KLaSn2O6 in P4/mmm | PBEsol | formation energy per atom -2.21 eV atom⁻¹
AlBP2 in C2/m, at 2 GPa | LAK | D(E) averaged from about 0.2 eV below to about 0.2 eV above E_F 0.222 states/eV per atom
ZnSnO2 in P4/nmm | PBE | formation energy per atom -1.19 eV atom⁻¹
spinel Zr3N4 | WC | calculated E_g (direct) 0.661 eV; vs experiment: Zr3N4 (cubic Th3P4 type, I-43d): band gap 1.6 eV (direct; spectroscopy combined with theory, soft X-ray spectroscopy)
Zn2SeS in P-4m2, biaxially strained by +2% in the (001) plane | PBEsol | a-axis lattice constant 3.966 angstrom | cell length c 5.363 angstrom | mass per unit volume 4.761 g/cc | ⟨d_NN⟩ 2.374 angstrom | smallest first-neighbour distance of selenium 2.435 angstrom | distance from Se to its farthest first-shell neighbor 2.435 angstrom
Mg3CdZn4O8 in Pm | PBE+D4 (remark: doubtful: it includes the strain energy of another functional's geometry) | formation energy per atom -1.82 eV atom⁻¹
TaNbP2 in P-6m2 | PBEsol | D(E) averaged from about 0.2 eV below to about 0.2 eV above E_F 0.171 states/eV per atom | mean Fermi velocity ⟨v_F⟩ 3.711 10⁵ m/s
WS3 in I4/mcm, at 3 GPa | LAK | calculated bandgap 0.00 eV
ScInAl2N4 in I-4, uniaxial strain ε = -1.2% along [001] | PBEsol | mean transverse strain ε_trans 0.467 %
SnPbGe2 in Pmm2, biaxially strained by -1.6% in the (100) plane | PBEsol | distance from Pb to its farthest first-shell neighbor 2.845 angstrom | out-of-plane strain ε_⊥ for the (100) orientation 1.662 %
CoGe in P6_3/mmc | MACE-MPA-0 (machine-learned potential) | formation energy per atom 0.21 eV atom⁻¹
Cu2AlGaO4 in Imm2, biaxially strained by +1% in the (001) plane | r2SCAN+D4 | calculated bandgap 1.69 eV; vs experiment: unstrained CuAl0.5Ga0.5O2 (alloy, R-3m): band gap 2.84 eV (optical absorption)
GaBNAs in P3m1, at 0.5 GPa | LDA | average volume per atom 13.5 Å³/atom
C16 Zr2Ni, biaxially strained by +1% in the (001) plane | EAM (force field) | E_strain 1.613 meV per atom | average in-plane stress (tensile positive) 1.433 GPa
Ga5AlP6 in P3m1 | PET-OMAD-S (machine-learned potential) | average volume per atom 20.2 Å³/atom
ZrBeSi in P6_3/mmc, (10-10) biaxial strain, ε_∥ = +1.5%, ε_⊥ = 0 | r2SCAN | E_strain 6.793 meV per atom | average in-plane stress (tensile positive) 4.910 GPa
Ta5V2C6Si in R3m, biaxially strained by +3% in the (0001) plane | r2SCAN | average volume per atom 11.8 Å³/atom
In2Ga3N5 in R3m | GFN1-xTB (tight binding) | Voigt–Reuss–Hill shear modulus 41.20 GPa | Young's modulus (Voigt–Reuss–Hill average) 107.2 GPa | elastic stiffness c11 146.1 GPa | elastic stiffness c12 59.67 GPa | elastic stiffness c13 56.49 GPa | elastic stiffness c33 170.9 GPa
BaHfO2 in R3m | SevenNet-0 (machine-learned potential) (remark: without LO-TO splitting) | highest phonon wavenumber at q = 0 (without LO–TO splitting) 553 cm^-1
ScN in P63mc, on the lattice of InN | PET-OMAD-S+D3(BJ) (machine-learned potential) (remark: without LO-TO splitting) | highest phonon wavenumber at q = 0 (without LO–TO splitting) 517 cm^-1; vs experiment: ScN (Fm-3m): highest zone-centre phonon 340.7 cm⁻¹ (film, spectroscopic ellipsometry)
PdPtNi2 in P2/m | EAM (force field) | bulk elastic modulus 197 GPa
wurtzite ZnS in P6_3mc | LDA | elastic stiffness c33 164.9 GPa | elastic stiffness c44 30.61 GPa; vs experiment: C33 140 GPa (single crystal, ultrasonic), C44 28.6 GPa
NbMo7 in Im-3m | MACE-MPA-0 (machine-learned potential) | bulk elastic modulus 297 GPa
ZrO2 in P42/nmc | rSCAN | calculated E_g (direct) 4.708 eV; vs experiment: ZrO2 (tetragonal, P42/nmc): smallest direct gap 5.87 eV (film, nanostructure, 5 nm layers in Al2O3 nanolaminate, Al2O3 absorption subtracted, optical transmission and reflection)
Ba2BiNbO6 in P4/mmm | RPBE | D(E) averaged from about 0.2 eV below to about 0.2 eV above E_F 0.117 states/eV per atom
w-BN in P6_3mc, biaxially strained by -1.2% in the (0001) plane | revPBE+D3 | E_strain 6.018 meV per atom | average in-plane stress (tensile positive) -13.89 GPa
HfSi3C4 in P3m1 | SevenNet-0 (machine-learned potential) (remark: without LO-TO splitting) | highest phonon wavenumber at q = 0 (without LO–TO splitting) 847 cm^-1
MgZn3O4 in Cc, biaxially strained by -3% in the (001) plane | GLLB-SC | reciprocal of the direction-averaged inverse hole effective mass 0.993 m_e
Tl3AsSe2S in Cm, uniaxial strain ε = -0.8% along [001] | PET-OMAD-S (machine-learned potential) | E_strain 0.126 meV per atom | uniaxial stress σ (positive in tension) -0.179 GPa
Li2F in P-3m1, uniaxial strain ε = -1.6% along [11-20] | PBE | E_strain 0.654 meV per atom | uniaxial stress σ (positive in tension) -1.119 GPa
LuAgS2 in I4_1/amd, biaxially strained by -0.8% in the (100) plane | optB88-vdW | calculated bandgap 0.75 eV
HfSiO4 in R-3m, biaxially strained by -1.5% in the (0001) plane | PET-MAD-S 1.6 (machine-learned potential) | E_strain 3.944 meV per atom | average in-plane stress (tensile positive) -1.820 GPa